DFT results

According to MS-PBEl, InAg in P2_1/m (remark: doubtful: it includes the strain energy of another functional's geometry) has a formation energy per atom of -0.04 eV/atom.
At the DFT-PBEsol level, Ga4InP4As(010) in Cm (t_film = 7.9 Å) shows an E_surf of 0.77 J/m2.
At the MACE-MPA-0 (machine-learned potential) level, CrMo2W in F-43m shows a G_VRH of 118.3 GPa, a VRH Young's modulus of 316.7 GPa, a C11 of 545.4 GPa, a C12 of 217.5 GPa, a C44 of 94.85 GPa and a Poisson's ratio ν_H in the Hill approximation of 0.339.
According to DFT-HSE06, LiPVO4F in P-1 has a lattice constant a of 5.166 Å, a b lattice parameter of 5.303 Å and a unit cell dimension c of 7.309 Å. Experimentally, it has a = 5.169, b = 5.309 Å (on the paper's own axes).
At the r²SCAN+rVV10 level, a neutral vacancy on the boron sublattice (VB) in Co3CaB2 in P6/mmm (supercell size: 36 atoms) shows a density of states N(E) averaged over approximately E_F ± 0.4 eV of 0.493 states/eV per atom.
According to MEAM (force field), CuPt2 in P6_3/mmc has a volume of 14.2 Å3/atom.
At the MS1 level, HfY2N3(110) in I4/mmm (t_film = 9.5 Å) (remark: doubtful) shows an E_vac − E_F of 1.56 eV.
According to rVV10, Cl substituting for S (next to 2 In and 1 Sc) in ScInS3 in Cc (1 in 18) (remark: doubtful) has a total magnetic moment per cell of 0.118 μB and a maximum local spin moment of 0.014 μB.
According to DFT-HSE06, LaTiGe in P4/nmm (remark: doubtful) has a net magnetization of 0.20 Bohr magnetons per atom.
At the MACE-MPA-0 (machine-learned potential) level, CoAgF4 in Cmmm (remark: not the ground state) shows a lowest zone-centre optic mode frequency (negative when imaginary) of 73.36 cm^-1.
According to DFT-PBEsol, Zn4Cr(110) in I4/m (t_film = 8.4 Å) (remark: doubtful) has a spin polarization around the Fermi energy of -10.74 %.
At the r²SCAN+D3(BJ)+SOC level, the (0001) surface of Ag3In in P63/mmc (9.5 Å film) shows a density of states N(E) averaged over approximately E_F ± 0.2 eV of 0.322 states/eV per atom.
At the SevenNet-l3i5 (machine-learned potential) level, YC(010) in C2/m (t_film = 8.7 Å) shows an E_surf of 0.98 J/m2.
According to PBEsol+DMFT, an isolated sheet of TiZrSe2Te2 in P2/m (1 ML) has a largest paramagnetic-state d-shell local moment at long times of 0.095 μB, a largest instantaneous d-shell magnetic moment of 1.498 μB and a quasiparticle mass enhancement 1/Z of 1.103.
At the PET-OMat-S (machine-learned potential) level, NiCo4V4 in I4/mmm shows a C44 of 120.3 GPa, an ω_max(Γ) of the simulation cell of 318.0 cm^-1, an E_mix (ref. V4Co5 and V4Ni5, both I4/mmm) of 6.006 meV per atom, a Poisson's ratio ν_H in the Hill approximation of 0.341, a polycrystalline longitudinal sound velocity of 6.261 km s⁻¹ and a transverse sound velocity v_t of the polycrystalline aggregate of 3.075 km s⁻¹.
According to DFT-PBEsol, a (001) thin film of AgBS2 (thickness t ≈ 9 Å (ordered-cell indices), O substitution at the outermost S sites) has a mean nearest-neighbour (NN) spacing of 1.830 Å, a distance between the outermost atomic planes of 7.664 Å and a minimum distance d_min from a substitution site to any atom in the rest of the slab of 1.285 Å.